First-principles data

r2SCAN-L run on monoclinic ordered LiGaSTe0.5Se0.5 (C2, monoclinic) finished: hole mass (harmonic mean over directions) = 0.544 m_e
DFT (r2SCAN) run on delafossite AgInO2 (R-3m) finished: lattice constant a = 3.290 Å, lattice constant c = 18.96 Å, density = 7.139 g/cm³, mean distance to the nearest neighbour = 2.107 Å, mean distance from In to its 6 nearest neighbours = 2.184 Å; vs observed: a = 3.277, c = 18.878 Å (diffraction)
PET-OMAD-S (machine-learned potential) run on rhombohedral AgK2Cs3Sb2 (R-3m, rhombohedral), (0001) biaxial strain, ε∥ = -4.5%, ε⊥ = 0 finished: lowest optical phonon at the zone centre (negative if imaginary) = 43.62 cm⁻¹
r2SCAN+D3(BJ) run on rhombohedral PtV3Hf2 (R-3m, rhombohedral) finished: volume = 16.0 Å³/atom
DFT (r2SCAN) run on tetragonal VYSe4 (I4_1/amd, tetragonal) finished: mean electron mass = 0.57 m_e
DFT (PBEsol) run on trigonal ordered In0.25Al0.75P0.5Sb0.5 (P3m1, trigonal) finished: volume = 25.9 Å³/atom
DFT (r2SCAN) run on monoclinic WTa3Nb8 (C2/m, monoclinic) finished: bulk modulus = 190 GPa
DFT (r2SCAN) run on rhombohedral ordered Ga0.25Al0.75As0.75P0.25 (R3m, rhombohedral) finished: energy of formation = -0.61 eV/atom
DFT (r2SCAN) run on KMgRhCl6 (P312) finished: volume = 26.6 Å³/atom
PBEsol+DMFT run on tetragonal FeCoSb (P4/nmm, tetragonal) finished: largest lasting moment of a d shell in the paramagnet = 1.946 μB, largest instantaneous moment of a d shell = 2.408 μB
PET-OMat-S (machine-learned potential) run on orthorhombic Al4Ni2TaTi (Pmm2, orthorhombic), under uniaxial strain of -1% in the [001] direction finished: volume = 14.6 Å³/atom
CHGNet 0.3.0 (machine-learned potential) run on trigonal AlIn2P3 (P-3m1, trigonal) finished: volume = 19.9 Å³/atom
SOGGA11 run on δ′-Ti2N, biaxially strained by -2% in the (100) plane finished: volume = 12.5 Å³/atom; vs observed: unstrained Ti2N (I41/amd): volume 12.58 Å³/atom (diffraction)
HISS+SOC run on tetragonal Ag4NaCl5 (I4/mmm, tetragonal) finished: lowest optical phonon at the zone centre (negative if imaginary) = 26.10 cm⁻¹
r2SCAN+D3(BJ) run on tetragonal BeTe (P4/nmm, tetragonal) finished: calculated smallest direct gap = 2.206 eV; vs observed: BeTe (F-43m): smallest direct gap 4.2 eV
MACE-MPA-0 (machine-learned potential) run on B20 AlPt (P2_13, cubic), under uniaxial strain of +3.6% in the [111] direction finished: volume = 14.9 Å³/atom